DFT-r2SCAN predicts that AgMo (space group Cmmm) (+2.25% shear strain between [010] and [100]) (remark: without LO-TO splitting) has an ω_max(Γ) of 204 cm^-1. PET-OMat-S+D3(BJ) (machine-learned potential) predicts that GaSbSe3 (space group Pnma) (remark: without LO-TO splitting) has an ω_max(Γ) of 302 cm^-1. rev-vdW-DF2 gives zinc-blende gallium(III) antimonide (space group F-43m) (-1.5% uniaxial strain along [111]) (remark: without LO-TO splitting) an ω_max(Γ) of 212 cm^-1. In the lab, unstrained GaSb (zinc blende, F-43m) shows a highest zone-centre phonon of 225.6 cm⁻¹ (Raman scattering). Stillinger-Weber (force field) gives zinc-blende gallium(III) nitride (space group F-43m) (+1% uniaxial strain along [111]) (remark: without LO-TO splitting) an ω_max(Γ) of 863 cm^-1. In the lab, unstrained GaN (F-43m) shows a highest zone-centre phonon of 552 cm⁻¹. DFT-PBE gives lithium metathioborate (space group R3m) (on the lattice of LiBSe2) (remark: without LO-TO splitting) an ω_max(Γ) of 890 cm^-1. DFT-PBEsol gives CuAu-ordered Ga2AsSb (space group P-4m2) (remark: without LO-TO splitting) an ω_max(Γ) of 234 cm^-1. DFT-PBEsol gives Ti (space group P6/mmm) (remark: without LO-TO splitting) an ω_max(Γ) of 225 cm^-1. SevenNet-0 (machine-learned potential) gives AuIn2 (space group Fm-3m) (remark: without LO-TO splitting) an ω_max(Γ) of 87 cm^-1. MEAM (force field) predicts that hcp nickel (space group P63/mmc) (+1.6% uniaxial strain along [1-100]) (remark: without LO-TO splitting) has an ω_max(Γ) of 308 cm^-1. r²SCAN+D4 predicts that Zn4SeS3 (space group P-43m) (remark: without LO-TO splitting) has an ω_max(Γ) of 317 cm^-1. DFT-PBE predicts that Pd2LaSi2 (space group I4/mmm) (remark: without LO-TO splitting) has an ω_max(Γ) of 357 cm^-1. DFT-PBEsol gives ZnMgO2 (space group R3m) (+1.2% biaxial strain in the (0001) plane) (remark: without LO-TO splitting) an ω_max(Γ) of 533 cm^-1.